alpha-Dy: calculated and measured properties

Debye temperature: lab: 186 K; 183 K (compiled low-temperature limit); 177 K (hcp, from elastic constants); 158 K (298 K, calorimetric) | calculated: DFT (PBE) 180 K; DFT-LDA 180 K; vdW-DF2 174 K; BEEF-vdW 181 K; vdW-DF3-opt2 180 K; revPBE+D3 183 K; r²SCAN+D3 195 K; rev-vdW-DF2 179 K; vdW-DF-cx 181 K; DFT (PBEsol) 181 K; PBE+D3 182 K; revTPSS 183 K; AM05 181 K; r2SCAN meta-GGA 194 K
C13: lab: 22.33 GPa (α, hcp, single crystal, 298 K, adiabatic); 22.3 GPa (hcp, single crystal, 298 K) | calculated: vdW-DF3-opt2 26.5 GPa; r2SCAN meta-GGA 17 GPa; RPBE 20.3 GPa; vdW-DF-cx 26.1 GPa; DFT (PBE) 24.9 GPa; rev-vdW-DF2 26.3 GPa; optB86b-vdW 26.5 GPa; PBE+D3 25 GPa; MS2 26.5 GPa; vdW-DF2 27.1 GPa; BEEF-vdW 26.6 GPa; DFT (PBEsol) 25.6 GPa; DFT-LDA 29.9 GPa; revPBE 21.2 GPa
Shear modulus: lab: 25.4 GPa (low reliability); 24.7 GPa (α, hexagonal); 25.5 GPa (polycrystal, 298 K) | calculated: AM05 26.1 GPa; r²SCAN+D3 30 GPa; LAK 30.2 GPa; BEEF-vdW 25.6 GPa; rev-vdW-DF2 25.5 GPa; BLYP 22.6 GPa; vdW-DF-cx 26.1 GPa; DFT (PBEsol) 26.1 GPa; r2SCAN meta-GGA 29 GPa; optB86b-vdW 25.6 GPa; RPBE 26.2 GPa; DFT-LDA 26.1 GPa; DFT (PBE) 25.4 GPa; optB88-vdW 24.9 GPa
Lattice constant c: lab: 5.65 Å (hexagonal); 5.65 Å (hcp (α), 297 K); 5.646 Å (hcp) | calculated: revPBE+D3 5.538 Å; r²SCAN+D3 5.702 Å; r2SCAN meta-GGA 5.759 Å; RPBE 5.707 Å; optB88-vdW 5.575 Å; DFT (PBE) 5.631 Å; vdW-DF-cx 5.529 Å; rev-vdW-DF2 5.561 Å; SCAN 5.567 Å; AM05 5.55 Å; vdW-DF3-opt2 5.546 Å; DFT-LDA 5.455 Å; BLYP 5.685 Å; DFT (PBEsol) 5.533 Å
C12: lab: 25.3 GPa (single crystal, 300 K); 26.16 GPa (α, hcp, single crystal, 298 K, adiabatic) | calculated: r2SCAN meta-GGA 25.9 GPa; DFT (PBEsol) 21.1 GPa; vdW-DF-cx 22 GPa; r²SCAN+D3 29 GPa; MS2 18.9 GPa; PBE+D3 20.4 GPa; rVV10 22.4 GPa; BEEF-vdW 22.4 GPa; vdW-DF2 22.2 GPa; DFT (PBE) 20.1 GPa; revTPSS 19.8 GPa; optB86b-vdW 22.1 GPa; DFT-LDA 24.5 GPa; optB88-vdW 22.9 GPa
C66: lab: 26.4 GPa (hexagonal, single crystal, 4.2 K) | calculated: optB86b-vdW 25.7 GPa; vdW-DF3-opt2 26 GPa; DFT (PBE) 25.3 GPa; BEEF-vdW 25.2 GPa; rev-vdW-DF2 25.7 GPa; DFT-LDA 28.4 GPa; DFT (PBEsol) 26.6 GPa; r2SCAN meta-GGA 26 GPa; optB88-vdW 25.1 GPa; AM05 26.3 GPa; vdW-DF-cx 26.3 GPa; MS2 26.7 GPa; rVV10 25 GPa; PBE+D3 26.4 GPa
Density: lab: 8.54 g/cm³ (hcp, 293 K); 8.53 g/cm³ (hexagonal, 293 K) | calculated: r2SCAN meta-GGA 8.36 g/cm³